First-principles data

Calculations on As1 F6 Fe1 [#148] with r2SCAN+rVV10 (remark: not the ground state) yield a mean atomic volume of 12.7 A^3/atom.
When unstrained GaN (P63mc) is measured, the volume is 11.52 Å³/atom (diffraction). Calculations on NaCl-type GaN (-1% uniaxial deformation along [001]) with PET-MAD-S 1.6 (machine-learned potential) yield a mean atomic volume of 9.4 A^3/atom.